Calculated properties

Q: What does DFT (PBEsol) give for PbSn (Pmma, No. 51)?
A: The volumetric mass density is 7.108 g/cm³, the average nearest-neighbor distance is 2.888 Å, the unit-cell edge length a is 4.734 Å, the b is 4.768 Å, the length of lattice vector c is 6.748 Å and the mean Pb-site bond distance (CN = 4) is 2.940 Å.

Q: What does DFT (LDA) give for Tl2TeCl6 (Fm-3m, No. 225) (-0.75% biaxial strain in the (001) plane)?
A: The volumetric mass density is 5.475 g/cm³, the average nearest-neighbor distance is 2.704 Å, the shortest Te–X distance (X in the first shell) is 2.502 Å, the maximum first-shell Te–neighbour separation r_max is 2.509 Å and the strain along the (001) plane normal is 0.837 %.

Q: What does DFT (PBEsol) give for LaBi2FeO6 (R3)?
A: The volumetric mass density is 8.012 g/cm³, the average nearest-neighbor distance is 2.140 Å, the unit-cell edge length a is 5.910 Å and the mean Bi-site bond distance (CN = 3) is 2.308 Å.

Task: estimate the DFT (PBEsol) result for epsilon1-Cu3Ge (Pmmn).
Answer: volumetric mass density 8.904 g/cm³, average nearest-neighbor distance 2.563 Å, unit-cell edge length a 4.170 Å, b 5.208 Å, length of lattice vector c 4.522 Å and mean Ge-site bond distance (CN = 12) 2.591 Å
When it is measured, a = 4.2 Å (on the paper's own axes).

Task: estimate the DFT (PBEsol) result for ZrWC (Fmmm, No. 69).
Answer: volumetric mass density 12.27 g/cm³ and average nearest-neighbor distance 2.399 Å

Task: estimate the DFT (PBEsol) result for MgCdAlGa3S8 (R3m).
Answer: volumetric mass density 3.835 g/cm³, average nearest-neighbor distance 2.436 Å, unit-cell edge length a 7.285 Å, length of lattice vector c 17.79 Å and mean S-site bond distance (CN = 4) 2.451 Å

Task: estimate the DFT (LDA) result for Ge2ZrNbO6 (P4/mmm, No. 123).
Answer: volumetric mass density 5.482 g/cm³, average nearest-neighbor distance 2.139 Å, unit-cell edge length a 4.012 Å, length of lattice vector c 8.003 Å and mean Nb-site bond distance (CN = 6) 1.985 Å

Q: What does DFT (r2SCAN) give for ordered Ta0.5Nb0.5P (Imm2, No. 44) (Imm2 order with 33% unlike pairs)?
A: The volumetric mass density is 8.798 g/cm³, the average nearest-neighbor distance is 2.532 Å, the unit-cell edge length a is 3.326 Å, the b is 3.331 Å and the length of lattice vector c is 34.33 Å.